DFT results

* rhombohedral Br₆NiRa (R-3m), constrained to the RaPdBr₆ lattice: r²SCAN nearest-neighbor distance averaged over all atoms 2.547 Å, mean bond length between the Ni site and its 6 nearest neighbours 2.420 Å
* orthorhombic GeSc (Cmcm): GGA-PBEsol wavenumber of the lowest-lying optical phonon at the Brillouin zone centre (negative if imaginary) 113.7 cm-1
* tetragonal Nb₄Ta₃ (I4/mmm), -0.8% biaxial strain parallel to (001): MS-B86bl computed band gap 0.00 eV
* rhombohedral Cd₃HgS₂Se₂ (R3m), +3% biaxial strain parallel to (10-10): r²SCAN wavenumber of the lowest-lying optical phonon at the Brillouin zone centre (negative if imaginary) 23.15 cm-1
* monoclinic HgI₃Li (C2/m): PET-OMat-S+D3(BJ) (machine-learned potential) formation energy from the elements -0.90 eV atom⁻¹
* rhombohedral NaS₂Sc (R-3m): PET-OMAD-S (machine-learned potential) κl,avg (300 K) 5.878 W/mK, κL (⊥ c, 300 K) 7.238 W/mK, κL along the c axis at room temperature 3.157 W/mK, lattice thermal conductivity (κxx + κyy + κzz)/3 at room temperature with one isotope per element 5.902 W/mK
* hexagonal As₂Nb (P6₄22): HSE DOS within ~0.2 eV of EF 0.442 states/eV per atom
* triclinic BrCl₃ORbV (P1): r²SCAN (remark: doubtful) harmonic mean of the directional hole effective masses 2.874 mₑ
* monoclinic B₄FeMn₂Re (Pm): HSE formation energy from the elements -0.24 eV atom⁻¹
* RbYS2 (P-3m1), on the lattice of RbScS2: LDA+SOC computed band gap 1.82 eV; vs measured: RbYS2 (R-3m): band gap 4.04 eV (doped, band edge in photoluminescence excitation)
* cubic Fe₄HfPd (F-43m): PBEsol+SOC DOS within ~0.2 eV of EF 0.959 states/eV per atom, maximum local spin moment 2.130 μB, largest orbital moment magnitude on any atom 0.061 μB
* GeSi2 (I41/amd), -1% uniaxial strain along [100]: Tersoff (force field) E(ε) − E(0) 0.935 meV per atom, tension-positive uniaxial stress -1.430 GPa